According to BEEF-vdW, HS2Sb (C2/m, No. 12) (biaxially strained by +2.4% in the (010) plane) has a lowest optical phonon at the zone centre (negative if imaginary) of -44.21 cm⁻¹.
At the PBEsol+DMFT level, PdPtSeTe3 (Cm, No. 8) shows a largest lasting moment of a d shell in the paramagnet of 0.048 μB, a largest instantaneous moment of a d shell of 0.871 μB and a mass enhancement of the quasiparticles of 1.019.
According to TASK, CdCN2 (cadmium cyanamide) (R-3m, No. 166) (biaxially strained by +0.5% in the (0001) plane) has a calculated band gap of 3.51 eV.
According to SevenNet-0 (machine-learned potential), Bi2O2Se (I4/mmm) has a formation energy of -1.02 eV/atom. Measurements on it find a formation enthalpy of -438 kJ/mol (give or take 0.035, at 298 K, from decomposition pressures).
According to rev-vdW-DF2, 1T-tin disulfide has a volume of 23.0 Å³/atom.
According to r2SCAN meta-GGA, Mg2MoO8Sc2W (C2/m, No. 12) (+0.75% strain applied along the [010] axis) (remark: not the ground state) has a magnetic moment of 0.00 μB/atom.
According to DFT (PBEsol), AgCl6Cs2Rh (P-3m1, No. 164) (biaxially strained by -1% in the (10-10) plane) has a volume of 28.1 Å³/atom.
At the DFT (PBEsol) level, HfPt4Sb4Ti2 (I-42m, No. 121) shows a bulk modulus of 132 GPa.
At the HSE06 hybrid DFT level, GeSi3Sn2 (P3m1, No. 156) shows a formation energy of 0.13 eV/atom.
At the PET-OMat-S (machine-learned potential) level, Cd4Cu (I4/mmm, No. 139) shows a shear modulus (Hill average) of 6.56 GPa, a Young's modulus (Hill average) of 18.88 GPa, an elastic constant C11 of 67.68 GPa, an elastic constant C12 of 49.23 GPa, an elastic constant C13 of 43.40 GPa and an elastic constant C33 of 60.59 GPa.
According to DFT (PBEsol), MgO5Zn4 (I-4m2, No. 119) has a lowest optical phonon at the zone centre (negative if imaginary) of 86.30 cm⁻¹.
According to HSE06+BSE, B3 beryllium selenide (sheared by +2.25% between the [001] and [110] axes) has a refractive index at 589 nm with excitons of 2.637.
At the GW (G₀W₀@r2SCAN) level, stannite copper cadmium germanium selenide shows a calculated band gap of 0.31 eV. When it is measured, the band gap is 1.29 eV (stannite, 300 K, indirect).
At the DFT (PBEsol) level, SrMgPt2Ga4 (Amm2) shows a formation energy of -0.64 eV/atom.
At the HSE12 level, In4Pb (C2/m) shows a volume of 27.6 Å³/atom.
According to HSE06 hybrid DFT, Al5As6In (P-31m, No. 162) (-1% strain applied along the [1-100] axis) has a calculated band gap of 0.00 eV.